DFT results

1. B<sub>3</sub>As<sub>2</sub>Sb in Imm2, orthorhombic, constrained to the B<sub>3</sub>P<sub>2</sub>Sb lattice: revPBE+D3(BJ) Debye temperature from elastic wave velocities 644.2 K
2. Ti<sub>3</sub>Nb<sub>2</sub>Ru<sub>5</sub> in P2/m, monoclinic: MACE-MPA-0 (machine-learned potential) min. optical phonon freq. at Γ (imag. as negative) 85.17 cm^-1
3. YAgOSe in R3m, rhombohedral, pressure: 16 GPa: GGA-PBEsol length of lattice vector a 3.741 Å, lattice parameter c 15.46 Å, mass density 7.755 g cm⁻³, average distance from each atom to its closest neighbor 2.372 Å, shortest center-to-vertex distance in the Y coordination polyhedron 2.231 Å, first-shell Y bond distance (max.) 2.231 Å
4. VSSe, sheet: GGA-PBE magnetic moment per atom 0.2 μ_B/atom
5. VMoGeSi<sub>3</sub> in Amm2, orthorhombic: PET-OMat-S (machine-learned potential) min. optical phonon freq. at Γ (imag. as negative) 158.0 cm^-1
6. Ni<sub>3</sub>Al<sub>5</sub> in P4/mmm, tetragonal, +1% isotropic strain within the (001) plane: EAM (force field) (remark: doubtful: it relaxed to a cell whose proportions differ from the given one's by over 8%) V/N 12 Å3/atom
7. AlInSb2 in P-4m2, +1.5% uniaxial strain along [001], other dimensions held: HSE06@PBE calculated direct band gap 1.203 eV
8. indium monoselenide (InSe), sheet: HSE06@PBE calculated energy band gap 2.4 eV
9. PdNi7 in C2/m: LDA electronic DOS in a window of about ±0.2 eV centered on the Fermi energy 1.708 states/eV per atom, spin polarization around the Fermi energy -77.75 %, largest local spin magnetic moment μ<sub>spin</sub> 0.649 Bohr magnetons
10. β-germanium nitride in P6<sub>3</sub>/m, hexagonal, initially P63/m: GGA-PBE (remark: doubtful: it includes the strain energy of another functional's geometry) formation enthalpy -0.1 eV per atom; vs experiment: Ge3N4 (phase not stated): formation enthalpy -61.9 kJ/mol (298 K)
11. Cu<sub>3</sub>TaSe<sub>2</sub>S<sub>2</sub> in Cmm2, orthorhombic, +2% isotropic strain within the (001) plane: PET-MAD-S 1.6 (machine-learned potential) V/N 22 Å3/atom
12. FePt<sub>2</sub>Ni<sub>9</sub> in P4/mmm, tetragonal, +1% [001] uniaxial strain: GGA-PBE electronic DOS in a window of about ±0.4 eV centered on the Fermi energy 1.279 states/eV per atom, spin polarization around the Fermi energy -55.04 %, largest local spin magnetic moment μ<sub>spin</sub> 2.911 Bohr magnetons, elastic strain energy 0.408 meV atom⁻¹, uniaxial stress (+ tensile, − compressive) 1.454 GPa
13. SrCaHf2O6 in I-42m: MACE-MPA-0 (machine-learned potential) (remark: without LO-TO splitting) highest phonon wavenumber at q = 0 (without LO–TO splitting) 799 cm^-1
14. tungsten ditelluride (WTe<sub>2</sub>), sheet, in-plane uniaxial ε = +1.6%, ⊥ shortest lattice translation: HSE06@PBE EA 3.2 eV
15. hexagonal chromium disilicide, -1.2% [0001] uniaxial strain: r²SCAN (remark: without LO-TO splitting) highest phonon wavenumber at q = 0 (without LO–TO splitting) 502 cm^-1; vs experiment: CrSi2 (P6222): highest zone-centre phonon 456 cm⁻¹ (the highest Raman-active mode, at 295 K, by Raman spectroscopy, on a single crystal)
16. HfGeSi<sub>4</sub>N<sub>8</sub> in R3m, rhombohedral, -3% biaxial strain parallel to (10-10), zero out-of-plane strain: optB88-vdW effective mass of electrons 0.39 m₀